DFT results

In2SSe, atomically thin sheet by WC -> computed band gap 1.78 eV
NaLiNb2O6 in R3 by PBEsol -> directional harmonic mean hole mass ⟨1/mh*⟩⁻¹ 2.545 m_0
hexagonal Mn3Sn2V3 in P-6m2, +1.6% (0001) biaxial strain by SCAN (remark: doubtful) -> magnetic moment 0.34 μB per atom
trigonal Pb6S3SeTe2 in P3m1 by PBEsol -> electron band mass 0.25 m_0
tetragonal GeSe4Sn in I-4 by WC (remark: doubtful: it relaxed to a cell whose proportions differ from the given one's by over 8%) -> electron band mass 0.17 m_0
GaAlNP in P3m1, +3% uniaxial strain along [0001] by PBEsol -> computed band gap 0.00 eV
monoclinic N2OZr2 in Cc, in the Ti2N2O lattice by r²SCAN -> average nearest-neighbor distance 1.948 Å, average distance from the Zr site to its first coordination shell 2.045 Å
orthorhombic HfSe8TiZr2 in Amm2 by SevenNet-l3i5 (machine-learned potential) -> formation energy from the elements -1.15 eV per atom
SnGe9 in Imm2 by SCAN -> electronic DOS in a window of about ±0.2 eV centered on the Fermi energy 0.019 states/eV per atom
InScN2 in Pna21, +1.2% uniaxial strain along [100] by PBEsol -> computed band gap 1.98 eV
GaAuS3 in C2/c by PET-MAD-S 1.6+D3(BJ) (machine-learned potential) (remark: without LO-TO splitting) -> highest Γ-point phonon frequency 367 cm⁻¹
orthorhombic Cl4MnNa in Cmmm by PW91 -> magnetic moment 0.67 μB per atom
theta-Al2O3 in C2/m by PBE -> d_min(Al–any atom) 1.768 Å
trigonal Ge3Si8Sn in P3m1, under uniaxial strain of -2% in the [0001] direction by SevenNet-l3i5 (machine-learned potential) -> average volume per atom 22.1 Å3/atom
cubic Cd3Lu in Fm-3m, pressurized to 3 GPa by r²SCAN -> average volume per atom 21.2 Å3/atom; vs expt.: Cd3Lu (Cmcm) at ambient pressure: volume 22.39 Å³/atom (diffraction)
rock-salt ILi, pressurized to 3 GPa by r²SCAN (remark: doubtful) -> computed lowest direct bandgap 5.635 eV; vs expt.: ILi (rock salt, Fm-3m) at ambient pressure: band gap 6.1 eV (mostly low-temperature values)
rhombohedral AlCu6F12Ga in R-3m by PBEsol -> formation energy from the elements -1.63 eV per atom
tetragonal MgO3Sn in P4mm by PBEsol -> electron band mass 0.20 m_0
GeC, sheet, +1.6% uniaxial strain along a shortest lattice vector, other dimensions held by PBE+D3 -> strain energy per atom 5.551 meV atom⁻¹, uniaxial stress (tension positive) 2.412 N/m
hexagonal AsLi3 in P63/mmc by PBEsol -> average volume per atom 15.7 Å3/atom; vs expt.: volume 16.27 Å³/atom (diffraction)
orthorhombic CN2NbTa2 in Amm2 by PET-MAD-S 1.6 (machine-learned potential) -> average volume per atom 11.6 Å3/atom
alpha-cristobalite-like CO2 by HSE06@PBE -> computed band gap 9.02 eV
orthorhombic F3La in Pnma, under uniaxial strain of +0.5% in the [100] direction by PBE -> longest La–neighbour distance in the first coordination sphere 2.549 Å, mean transverse normal strain -0.212 %
hexagonal CoLi3Na3O4 in P63mc by PBE+U -> maximum local spin moment 2.580 Bohr magnetons
tetragonal Ba2O6RuTi in P4/mmm by r²SCAN (remark: doubtful) -> average volume per atom 12.8 Å3/atom
spherocobaltite (CCoO3), under uniaxial strain of -1.5% in the [0001] direction by PBE -> magnetic moment 0.00 μB per atom
fluorite-type CoSi2 in Fm-3m by rSCAN -> average volume per atom 12.5 Å3/atom; vs expt.: volume 12.87 Å³/atom (diffraction)
TaW2Mo2 in C2/m, +1.6% biaxial strain in the (001) plane by r²SCAN -> longest Mo–neighbour distance in the first coordination sphere 2.850 Å, (001) out-of-plane strain -1.469 %
Al2ScInN4 in I-4m2 by r²SCAN -> electron band mass 0.53 m_0
spinel Cr2CuSe4 by PBE -> theoretical density 5.697 g/cm^3, average nearest-neighbor distance 2.431 Å, a-axis length 10.41 Å, average Cu-site bond length (4 nearest neighbors) 2.394 Å; vs expt.: density 5.818 g/cm³ (spinel, ceramic, X-ray density), a = 10.357 Å (spinel, normal spinel)
cubic AuSn2 in Fm-3m, in the AuGa2 lattice by LDA -> average nearest-neighbor distance 2.610 Å, average Sn-site bond length (4 nearest neighbors) 2.610 Å
zinc-blende GaSb in F-43m, +1% biaxial strain in the (001) plane by LDA -> strain energy per atom 1.427 meV atom⁻¹, mean in-plane stress σ∥ (positive = tensile) 0.809 GPa